Computed values

Within HISS+SOC, the (110) surface of cadmium silicon diphosphide chalcopyrite (t_film = 6.0 Å) is found to have an electron affinity (EA) of 4.56 eV.
Within hybrid DFT (HSE06), the (010) surface of Cd4HgS4Se [Imm2] (6.3 Å film) is found to have an electron affinity (EA) of 3.93 eV.
A two-dimensional crystal of MnS6F2 [No. 12] (2 monolayers) was studied in HSE06+D3 (remark: not the ground state), where its electron affinity (EA) equals 3.58 eV.
Within GAM, the (11-20) surface of Cd3Zn2S2Te3 [R3m] (6.4 Å film) is found to have an electron affinity (EA) of 3.73 eV.
Within HSE12, the (110) surface of SnPo [No. 216] (t_film = 7.6 Å) (remark: doubtful: this k-mesh is coarse for a metal) is found to have an electron affinity (EA) of 3.82 eV.
A two-dimensional crystal of germanium(II) sulfide (GeS) [No. 156] (1 ML) was studied in r2SCAN+rVV10 (remark: doubtful), where its electron affinity (EA) equals 3.92 eV. When GeS (Pnma) is measured, the electron affinity is 4.11 eV (photoemission ionisation energy minus band gap).
Within DFT (LDA), a two-dimensional crystal of hafnium tin platinum sulfide HfSnPtS6 [No. 149] (1 ML) is found to have an electron affinity (EA) of 5.23 eV.
Within HISS, the (100) surface of In3N2P [No. 44] (t_film = 7.4 Å) is found to have an electron affinity (EA) of 4.11 eV.
The (010) surface of titanium orthosilicate (TiSiO4) [No. 14] (t_film = 8.8 Å) was studied in DFT-PBEsol, where its electron affinity (EA) equals 5.50 eV.
The (11-20) surface of Al2In2AsSb3 [No. 156] (t_film = 8.8 Å) was studied in EV93, where its electron affinity (EA) equals 3.32 eV.
Within hybrid DFT (HSE06), the (11-20) surface of GaCdSbTe [No. 160] (t_film = 6.6 Å) is found to have an electron affinity (EA) of 4.16 eV.
The (110) surface of Zn2PAt [I-42d] (8.5 Å film) was studied in DFT (r2SCAN), where its electron affinity (EA) equals 3.41 eV.
A two-dimensional crystal of LaH2Cl [No. 166] (1 ML) was studied in rVV10, where its electron affinity (EA) equals 4.12 eV.
Within DFT (r2SCAN), a sheet of CrSeI [Pmmn] (2 layers) is found to have an electron affinity (EA) of 5.41 eV.
Within PBEsol+D3(BJ), the (110) surface of barium strontium sulfide BaSr3S4 [No. 123] (t_film = 6.1 Å) is found to have an electron affinity (EA) of 1.49 eV.
Within DFT (r2SCAN), the (110) surface of cesium chromium telluride Cs4CrTe4 [No. 121] (t_film = 15.9 Å) is found to have an electron affinity (EA) of 3.07 eV.
The (10-10) surface of cadmium monoxide (CdO) [No. 176] (t_film = 4.9 Å) was studied in DFT (r2SCAN), where its electron affinity (EA) equals 4.42 eV.
Within r2SCAN+D3(BJ), the (11-20) surface of SrRhF6 [R-3m] (3.6 Å film) is found to have an electron affinity (EA) of 6.84 eV.
Within mBEEF, a thin film exposing the (10-10) face of AlSiO3 (slab thickness of about 8 Å, indexed in the ordered cell, O atoms nearest the surface replaced with Se) is found to have an electron affinity (EA) of 2.58 eV.
The (110) surface of Cs2In2As2O [C2/m] (12.1 Å film) was studied in HSE12, where its electron affinity (EA) equals 1.96 eV.
The (100) surface of Pb5S3Se2 [C2/m] (12.2 Å film) was studied in DFT-PBEsol, where its electron affinity (EA) equals 4.10 eV.
Within DFT-PBEsol, the (010) surface of In2PAs [Cm] (8.5 Å film) is found to have an electron affinity (EA) of 4.02 eV.
The (001) surface of cadmium hexafluorozirconate (CdZrF6) [No. 225] (t_film = 16.9 Å) was studied in WC, where its electron affinity (EA) equals 4.10 eV.
Within vdW-DF3-opt1, the (110) surface of Ca2Nb2O7 [C2/m] (16.4 Å film) is found to have an electron affinity (EA) of 3.00 eV.